Computed values

With PBEsol+D3(BJ), we obtain for an ultrathin sheet of InAlS<sub>3</sub> (space group Cm, no. 8) (2 ML) (remark: doubtful) an ionization energy of 6.49 eV.
With PBEsol, we obtain for manganite (HMnO<sub>2</sub>) (remark: not the ground state) a lattice constant a of 5.254 Å, a lattice constant b of 5.171 Å, a lattice constant c of 5.260 Å and a β of the conventional cell of 113.2 °. When HMnO2 (P21/c) is measured, a = 5.3, b = 5.278, c = 5.307 Å (on the paper's own axes).
Calculations on a Te substitutional on I (TeI) (5-fold site) in CsCu<sub>2</sub>I<sub>3</sub> (space group Cmcm, no. 63) (1/12 substitution) with RPBE+D3 yield a calculated widest gap near the Fermi level of 2.027 eV and a calculated gap between filled and empty levels of 0.120 eV.
With PBE+D3(BJ), we obtain for the (11-20) surface of wurtzite CuCl (space group P63mc) (7.4 Å film) an electron affinity of 3.90 eV.
With PBEsol, we obtain for a (100) film of W4Mo (about 13 Å thick ({211} on the underlying cubic axes), with Ru for the outermost W) a work function of 4.73 eV.
With LDA, we obtain for a P substitutional on S (PS) in PtS<sub>2</sub> (space group P-3m1, no. 164) ((0001)-oriented, in-plane biaxial strain of -0.8%, 1 of 18 sites doped) (remark: doubtful: it includes the strain energy of another functional's geometry) a substitution energy of 0.26 eV.
Calculations on TiPtSi (space group Pnma) with PW91 yield a calculated gap between filled and empty levels of 0.000 eV.
With r2SCAN, we obtain for the (001) face of Ta<sub>2</sub>WSi<sub>6</sub> (space group C222, no. 21) (6.5 Å slab) a work function of 4.03 eV.
Calculations on the (11-20) surface of GeSiC (space group P3m1) (5.0 Å film) with PBEsol yield a surface energy of 1.31 J/m².
Calculations on PtTe (space group R-3m) with PBE+D3(BJ) yield a lattice constant a of 3.965 Å and a lattice constant c of 19.67 Å. In experiments on it, a = 3.958, c = 19.819 Å (295 K, powder X-ray diffraction).
With PBE, we obtain for the (010) face of ordered Mg<sub>0.6</sub>Cd<sub>0.4</sub>O (space group Immm, no. 71) (6.7 Å slab) a calculated band gap of 1.68 eV.
With LDA, we obtain for the (001) surface of Mn2IrPt (space group C2/m) (4.3 Å film) (remark: not the ground state) a work function of 5.02 eV.
With r²SCAN+D3(BJ), we obtain for a neutral Sb vacancy (site 2 of 3) in ScSb3Se4Te2 (space group Cm) (30-atom cell) a mean outward shift of the defect site's first shell of neighbours of -0.073 Å and a largest shift of a host atom of 0.192 Å.
With PBE+D3(BJ), we obtain for In4Se3S (space group P3m1) a calculated widest gap near the Fermi level of 0.379 eV and a calculated gap between filled and empty levels of 0.379 eV.
Calculations on an ultrathin sheet of Bi<sub>2</sub>Te<sub>3</sub> (space group R-3m, no. 166) (2 ML) with vdW-DF-cx yield an electron effective mass of 0.09 electron masses.
Calculations on GaAl3B2As6 (space group Cm) with WC (remark: doubtful: it includes the strain energy of another functional's geometry) yield a formation energy of -0.13 eV per atom.
With MACE-MPA-0 (machine-learned potential), we obtain for ordered YTa<sub>0.5</sub>Nb<sub>0.5</sub>O<sub>4</sub> (space group C2, no. 5) a volume of 12.8 Å³ per atom.
With PBEsol, we obtain for In<sub>8</sub>N<sub>2</sub>SbPAs<sub>4</sub> (space group P1, no. 1) a calculated band gap of 0.00 eV.
Calculations on an ultrathin sheet of 2H-WTe<sub>2</sub> (3 ML) with HSE06@PBE yield a calculated smallest direct gap of 1.435 eV.
With PBEsol, we obtain for ordered Sn<sub>0.5</sub>Si<sub>0.5</sub>S<sub>0.25</sub>Se<sub>1.75</sub> (space group P1, no. 1) (remark: doubtful: it includes the strain energy of another functional's geometry) an energy of mixing from Sn4SSe7 and Si4SSe7 in the C2 structure of -14.47 meV/atom.
With PBE, we obtain for a neutral vacancy on the Cd sublattice (VCd) in CdSiH<sub>6</sub> (space group R-3, no. 148) (cell size N<sub>atoms</sub> = 32) a mean outward shift of the defect site's first shell of neighbours of 0.083 Å and a largest shift of a host atom of 0.111 Å.
Calculations on TaNbSi (space group P3m1, no. 156) with PBE yield an elastic constant C13 of 143.7 GPa, an elastic constant C33 of 259.3 GPa, an elastic constant C44 of 77.46 GPa, a Poisson's ratio (Hill average) of 0.392, a longitudinal speed of sound in a polycrystal of 4.731 km/s and a transverse speed of sound in a polycrystal of 1.997 km/s.
With rev-vdW-DF2, we obtain for the (100) face of In<sub>3</sub>PAs<sub>2</sub> (space group I-4m2, no. 119) (4.3 Å slab) an electron affinity of 3.66 eV.
With HSE06@PBE, we obtain for the (0001) face of corundum-type In<sub>2</sub>S<sub>3</sub> (8.7 Å slab) an electron affinity of 4.73 eV.